- Bi3SbTe6 [Pm], sheet, 2 layers: LDA ionization potential 5.15 eV
- Zn$_2$SSe [R3m], (11$\bar{2}$0) facet, 7.8 Å thick film: HSE06@PBE ionization potential 6.59 eV
- wurtzite ZnTe [P63mc], (10-10) surface, 3.8 Å film: PBE ionization potential 5.41 eV [experiment: ZnTe (phase not stated): ionisation energy = 5.76 eV (photothreshold)]
- cuprite (cuprous oxide), (111) facet, 4.9 Å thick film: PBEsol ionization potential 5.22 eV [experiment: ionisation energy = 5.62 eV (cuprite, simple cubic, (111) face, 300 K, photoemission with 6 eV laser light)]
- Al2AsSb [R3m], (11-20) surface, 6.3 Å film: PBE ionization potential 5.06 eV
- Ga4AlAs5 [Imm2], (100) surface, 8.1 Å film: HSE06@PBE ionization potential 5.42 eV
- 3C-silicon carbide [F$\bar{4}$3m], (110) facet, 9.2 Å film with H-terminated surfaces: r2SCAN ionization potential 5.27 eV
- Ga$_4$TeSe$_3$ [P2/m], two-dimensional crystal, 2 layers thick: r2SCAN+D3(BJ) ionization potential 5.66 eV
- GaAlP$_2$ [P3m1], (11$\bar{2}$0) facet, 9.6 Å thick film: HSE06@PBE ionization potential 6.06 eV
- Sb$_2$Se$_3$ (antimony selenide) [Pnma], two-dimensional crystal, 1 ML: r2SCAN+D4 ionization potential 5.34 eV [experiment: Sb2Se3 (orthorhombic, Pbnm setting, Pnma): ionisation energy = 5.13 eV ((100) face, XPS valence band edge and secondary electron cut-off)]
- zincblende gallium nitride [F$\bar{4}$3m], (110) facet, 6.4 Å thick film: PBE ionization potential 5.77 eV [experiment: GaN (P63mc): ionisation energy = 7.5 eV (p-type; sum of electron affinity and band gap)]
- BaZnOS [Cmcm], (100) surface, 5.9 Å film: revTPSS ionization potential 4.60 eV
- LuAgSe$_2$ [P2$_1$2$_1$2$_1$], (001) facet, 20.1 Å thick film: HSE06@PBE ionization potential 6.37 eV
- Ag$_2$S (silver sulfide) [Cmcm], (010) facet, 7.4 Å thick film: PBE ionization potential 5.64 eV
- WMoO$_6$ [Pm], two-dimensional crystal, 1 ML: rev-vdW-DF2 (remark: doubtful) ionization potential 9.00 eV
- KLaC$_2$O$_6$ [Cm], (010) facet, 10.4 Å thick film: PBE+D4 ionization potential 6.21 eV
- Ge$_2$AsP, Si atom occupying an As lattice site (Si$_\text{As}$) (site 3 of 3) in a sheet, 11.1% Si doping: PBE+D3(BJ) (remark: doubtful) ionization potential 5.26 eV
- LiAlF$_4$ (lithium tetrafluoroaluminate), (110)-oriented slab, ~9 Å thick, outermost F replaced by Br: r2SCAN ionization potential 7.72 eV
- SiO2 [Cc], (010) surface, 8.8 Å film: PBEsol ionization potential 6.68 eV [experiment: SiO2 (amorphous): ionisation energy = 9.4 eV]
- zincite (zinc oxide), (10$\bar{1}$0) facet, 14.2 Å thick film: PBE ionization potential 5.84 eV [experiment: ionisation energy = 7.82 eV ((10-10) face)]
- In5P4Sb [R3m], (11-20) surface, 8.5 Å film: PBEsol ionization potential 5.02 eV
- chalcopyrite zinc germanium phosphide, (110) facet, 3.9 Å thick film: PBE ionization potential 5.72 eV
- ScAlN$_2$ [P3m1], (11$\bar{2}$0) facet, 8.3 Å thick film: PBE ionization potential 4.26 eV
- K$_2$ClBr [R$\bar{3}$m], (11$\bar{2}$0) facet, 8.8 Å thick film: HSE06 ionization potential 6.54 eV
- Sb$_2$SeTe$_2$ [R3m], two-dimensional crystal, 1 ML: r2SCAN+D3(BJ) (remark: doubtful) ionization potential 5.02 eV
- β-germanium nitride, (0001) facet, 4.6 Å thick film: PBEsol ionization potential 6.13 eV
- NbVO$_5$ [Cm], (010) facet, 7.4 Å thick film: PBE ionization potential 7.12 eV
- CdGeI$_4$ [Pm], two-dimensional crystal, 3 layers thick: LDA ionization potential 5.72 eV
- A-type lanthanum oxide, (0001) facet, 12.1 Å thick film: PBEsol+D3(BJ)+SOC ionization potential 5.52 eV
- wurtzite-derived zinc silicon nitride, (100) facet, 7.9 Å thick film: PBE ionization potential 5.55 eV
- Cs2SnI6 [Fm-3m], (111) surface, 7.0 Å film: PBE ionization potential 5.77 eV [experiment: Cs2SnI6 (Fm-3m): ionisation energy = 5.92 eV (approximate value, X-ray photoelectron spectroscopy)]
- InAlGa2S6 [Cm], (010) surface, 5.5 Å film: PBEsol ionization potential 5.96 eV